brownmillerite (Ca2FeAlO5) / r2SCAN+U / largest local moment: 3.88 μB / volume magnetization μ0M: 0.00 T / ferromagnetic stabilization energy relative to the lowest competing magnetic order: -222 meV per magnetic atom
CuCr2Se4 [Fd-3m] / r²SCAN / largest local moment: 2.86 μB / volume magnetization μ0M: 0.44 T / magnitude of the spin polarization at the Fermi level: 52 %; vs observed: ordered moment 2.3179 μB (spinel, for Cr, 298 K, B site), saturation moment per atom 0.706 μB (normal spinel)
Ag3Mo2F20 [P4/m] / r2SCAN+U / largest local moment: 0.48 μB / volume magnetization μ0M: 0.00 T / ferromagnetic stabilization energy relative to the lowest competing magnetic order: -13.8 meV per magnetic atom
Sr2FeSbO6 [C2/m] / HSE06 / largest local moment: 4.05 μB / volume magnetization μ0M: 0.00 T / ferromagnetic stabilization energy relative to the lowest competing magnetic order: -35 meV per magnetic atom
Cs3Na2Os2O11 [P1] / r²SCAN (remark: the magnetic order is undecided) / largest local moment: 0.75 μB / volume magnetization μ0M: 0.03 T / ferromagnetic stabilization energy relative to the lowest competing magnetic order: 0.0 meV per magnetic atom
LiMnO2 [I41/amd] / r²SCAN / largest local moment: 3.33 μB / volume magnetization μ0M: 0.00 T / magnitude of the spin polarization at the Fermi level: 0.0 % / ferromagnetic stabilization energy relative to the lowest competing magnetic order: -39 meV per magnetic atom; vs observed: LiMnO2 (Pmmn): ordered moment 3.69 μB (for Mn, at 11 K, by neutron diffraction, on a powder)
GdWB4 [Cmmm] / PBE / largest local moment: 6.86 μB / volume magnetization μ0M: 0.00 T / magnitude of the spin polarization at the Fermi level: 0.0 % / ferromagnetic stabilization energy relative to the lowest competing magnetic order: -1 meV per magnetic atom
Rb3Co2O5 [Pm] / r2SCAN+U (remark: the magnetic order is undecided) / largest local moment: 2.89 μB / volume magnetization μ0M: 0.06 T / ferromagnetic stabilization energy relative to the lowest competing magnetic order: -270 meV per magnetic atom
KNiCrF6 [P4mm] / r2SCAN+U / largest local moment: 2.34 μB / volume magnetization μ0M: 0.00 T / ferromagnetic stabilization energy relative to the lowest competing magnetic order: -26 meV per magnetic atom
LaCoI [P-3m1] / r2SCAN+rVV10 (remark: the magnetic order is undecided) / largest local moment: 1.74 μB / volume magnetization μ0M: 0.15 T / magnitude of the spin polarization at the Fermi level: 33 % / ferromagnetic stabilization energy relative to the lowest competing magnetic order: 1 meV per magnetic atom
Ti2FeNi2Sn2 [I-42d] / PBE / largest local moment: 1.70 μB / volume magnetization μ0M: 0.00 T / magnitude of the spin polarization at the Fermi level: 0.0 % / ferromagnetic stabilization energy relative to the lowest competing magnetic order: -18 meV per magnetic atom
Na3Cr4O8 [R-3m] / r²SCAN / largest local moment: 2.36 μB / volume magnetization μ0M: 0.83 T / magnitude of the spin polarization at the Fermi level: 100 % / ferromagnetic stabilization energy relative to the lowest competing magnetic order: 5 meV per magnetic atom
LiCuNbO4 [C2/c] / r²SCAN / largest local moment: 0.66 μB / volume magnetization μ0M: 0.00 T / ferromagnetic stabilization energy relative to the lowest competing magnetic order: -4 meV per magnetic atom
KMnCrTe2 [P42/mmc] / r2SCAN+rVV10 / largest local moment: 4.13 μB / volume magnetization μ0M: 0.00 T / ferromagnetic stabilization energy relative to the lowest competing magnetic order: -459 meV per magnetic atom
CrSi2O6 [C2] / r2SCAN+U (remark: the magnetic order is undecided) / largest local moment: 1.58 μB / volume magnetization μ0M: 0.20 T / ferromagnetic stabilization energy relative to the lowest competing magnetic order: 0.0 meV per magnetic atom
CrTcAl2 [Fm-3m] / r²SCAN / largest local moment: 3.12 μB / volume magnetization μ0M: 0.79 T / magnitude of the spin polarization at the Fermi level: 28 % / ferromagnetic stabilization energy relative to the lowest competing magnetic order: 99 meV per magnetic atom